Q: What does Stillinger-Weber (force field) give for hexagonal CdS (+1.2% biaxial strain in the (11-20) plane)?
A: The E(ε) − E(0) is 2.953 meV/atom and the half-trace of the in-plane stress tensor (compression negative) is 1.537 GPa.

Task: estimate the MACE-MPA-0 (machine-learned potential) result for LaYTa$_2$O$_8$ in P2, no. 3 (-1% biaxial strain in the (010) plane).
Answer: E(ε) − E(0) 2.376 meV/atom and half-trace of the in-plane stress tensor (compression negative) -2.879 GPa

Task: estimate the DFT (PBE) result for ordered Ga$_{0.5}$Al$_{0.5}$Sb in Cm, no. 8.
Answer: a-axis length 6.373 Å, length of lattice vector b 5.491 Å, lattice parameter c 6.311 Å, density ρ 5.893 g cm⁻³, mean NN distance 2.834 Å and β (conventional cell) 119.8 degrees

Q: What does DFT (PBEsol) give for ordered Ge$_{0.25}$Si$_{0.75}$O$_2$ in Pmmm, no. 47?
A: The hole effective mass (harmonic mean over directions) is 1.253 mₑ.

Q: What does SCAN give for chalcopyrite CdGeAs$_2$ (+1.5% biaxial strain in the (001) plane)?
A: The computed VBM–CBM gap is 0.00 eV.
Measurements on unstrained CdGeAs2 (I-42d) find a band gap of 0.57 eV.

Task: estimate the PBE+D3(BJ) result for MoSSe in P$\bar{6}$m2, no. 187.
Answer: V/N 18.4 Å^3/atom

Q: What does DFT (LDA) give for an isolated sheet of SnSSe (remark: doubtful: it includes the strain energy of another functional's geometry)?
A: The E$_{form}$ is -0.09 eV per atom.

Task: estimate the RPBE result for HfSc3N4 in Pm-3m (-1.5% uniaxial strain along [001]).
Answer: near-Fermi-level density of states (DOS, window half-width ≈ 0.2 eV) 0.150 states/eV per atom, E(ε) − E(0) 3.238 meV/atom and uniaxial stress (tension positive) -5.878 GPa

Q: What does PET-OMat-S (machine-learned potential) give for Bi$_2$Mn$_2$O$_3$Se$_2$ in I4/mmm, no. 139 (+3% uniaxial strain along [100]) (remark: not the ground state)?
A: The V/N is 18.1 Å^3/atom.

Task: estimate the DFT (r2SCAN) result for Ti$_2$NbAlC$_2$ in P3m1, no. 156 (at 12 GPa).
Answer: near-Fermi-level density of states (DOS, window half-width ≈ 0.4 eV) 0.291 states/eV per atom

Task: estimate the PBE+rVV10L result for ordered Zr$_{0.5}$Hf$_{0.5}$Si in P2$_1$/m, no. 11.
Answer: near-Fermi-level density of states (DOS, window half-width ≈ 0.2 eV) 0.238 states/eV per atom

Q: What does DFT (PBEsol) give for MnSi2O5 in C2/c (spins ferromagnetic)?
A: The V/N is 9.8 Å^3/atom.

Task: estimate the revPBE result for paraelectric LiNbO$_3$ (remark: doubtful: it includes the strain energy of another functional's geometry).
Answer: E$_{form}$ -2.39 eV per atom
Experimentally, LiNbO3 (R3c) has a formation enthalpy of -1338 kJ/mol.

Q: What does DFT (PBEsol) give for rock salt HfN in Fm$\bar{3}$m, no. 225?
A: The C44 is 120.9 GPa, the Voigt-Reuss-Hill Poisson ratio ν$_{VRH}$ is 0.259, the aggregate compressional wave velocity V$_P$ is 6.085 km/s, the polycrystalline shear wave velocity is 3.471 km/s and the elastic Debye temperature θ$_D$ is 509.7 K.
As measured, it has a C44 of 150 GPa (rock salt), a Poisson's ratio of 0.25 (cubic) and a Debye temperature of 421 K (B1, calorimetric, computed per mole of metal atoms only, low-temperature specific heat).

Q: What does DFT (LDA) give for ordered W$_{0.5}$Mo$_{0.5}$Ru$_3$ in P$\bar{6}$m2, no. 187 (+1% biaxial strain in the (0001) plane)?
A: The near-Fermi-level density of states (DOS, window half-width ≈ 0.2 eV) is 0.997 states/eV per atom.

Q: What does DFT (r2SCAN) give for Th2CeO6 in Immm (+0.8% uniaxial strain along [001])?
A: The a-axis length is 3.911 Å, the length of lattice vector b is 5.542 Å, the lattice parameter c is 11.87 Å, the density ρ is 9.041 g cm⁻³, the mean NN distance is 2.390 Å and the d$_{min}$(Ce–first shell) is 2.383 Å.

Q: What does AM05 give for InGaSTe in Fmmm, no. 69 (remark: doubtful: it includes the strain energy of another functional's geometry)?
A: The E$_{form}$ is -0.20 eV per atom.

Task: estimate the rVV10 result for VMo$_3$Te$_2$S$_6$ in Pm, no. 6 (+0.8% uniaxial strain along [100]).
Answer: V/N 20.7 Å^3/atom

Task: estimate the SevenNet-l3i5 (machine-learned potential) result for K$_2$NbBiO$_6$ in Fm$\bar{3}$m, no. 225.
Answer: V/N 14.3 Å^3/atom

Q: What does DFT (LDA) give for Mo$_3$CrN$_4$ in C2/m, no. 12 (at 5 GPa)?
A: The magnetization M is 0.00 μB/atom.

Q: What does MACE-MPA-0 (machine-learned potential) give for TaNO in C2/m, no. 12?
A: The V/N is 13.9 Å^3/atom.
Experiment gives TaNO (C2/m) a volume of 13.51 Å³/atom (diffraction).

Q: What does MACE-MPA-0 (machine-learned potential) give for MgZn2O3 in Imm2 (at 15 GPa)?
A: The V/N is 11.2 Å^3/atom.

Q: What does DFT (PBE) give for GaAl$_2$N$_3$ in P$\bar{3}$m1, no. 164?
A: The a-axis length is 2.925 Å, the lattice parameter c is 14.36 Å, the density ρ is 5.174 g cm⁻³ and the mean NN distance is 2.062 Å.

Task: estimate the PET-OMat-S (machine-learned potential) result for CoNi3GeSi in P3m1.
Answer: C44 51.67 GPa, Voigt-Reuss-Hill Poisson ratio ν$_{VRH}$ 0.370, aggregate compressional wave velocity V$_P$ 5.737 km/s, polycrystalline shear wave velocity 2.609 km/s and elastic Debye temperature θ$_D$ 390.2 K

Task: estimate the DFT (r2SCAN) result for galena (PbS) in Fm-3m (started as R3m).
Answer: ΔE relative to the B1 phase 0.00 meV/atom, Voigt-Reuss-Hill Poisson ratio ν$_{VRH}$ 0.267, aggregate compressional wave velocity V$_P$ 3.743 km/s, polycrystalline shear wave velocity 2.112 km/s and elastic Debye temperature θ$_D$ 234.8 K
As measured, it has a Poisson's ratio of 0.28 (300 K, ultrasonic pulse-echo), a longitudinal speed of sound of 3460 m/s (NaCl type), a transverse speed of sound of 1910 m/s (NaCl type) and a Debye temperature of 229 K (rock salt, 300 K).

Q: What does DFT (r2SCAN) give for SrMn$_2$As$_2$ in P$\bar{3}$m1, no. 164 (-2% biaxial strain in the (0001) plane) (remark: not the ground state)?
A: The magnetization M is 1.25 μB/atom.

Task: estimate the rSCAN result for h-BN (at 6 GPa).
Answer: computed lowest direct bandgap 3.603 eV
In the lab, BN (hexagonal (layered), P63/mmc) shows a smallest direct gap of 6.42 eV (film, 300 K, photocurrent excitation spectroscopy).

Task: estimate the PET-OMat-S (machine-learned potential) result for TaCu in R$\bar{3}$m, no. 166.
Answer: V/N 15.6 Å^3/atom

Q: What does HSE06@PBE give for Zn$_2$AsI in R3m, no. 160 (-1% biaxial strain in the (0001) plane)?
A: The computed lowest direct bandgap is 1.251 eV.

Task: estimate the DFT (PBEsol) result for BaSrPb$_2$O$_6$ in P4/mmm, no. 123.
Answer: E$_{form}$ -1.72 eV per atom

Q: What does DFT (PBEsol) give for YbZrWO$_6$ in P4mm, no. 99 (remark: doubtful)?
A: The near-Fermi-level density of states (DOS, window half-width ≈ 0.2 eV) is 0.684 states/eV per atom.

Q: What does MACE-MPA-0 (machine-learned potential) give for Hf3Zr2CN4 in R3m?
A: The lowest zone-center optical phonon frequency (negative if imaginary) is 72.76 cm⁻¹.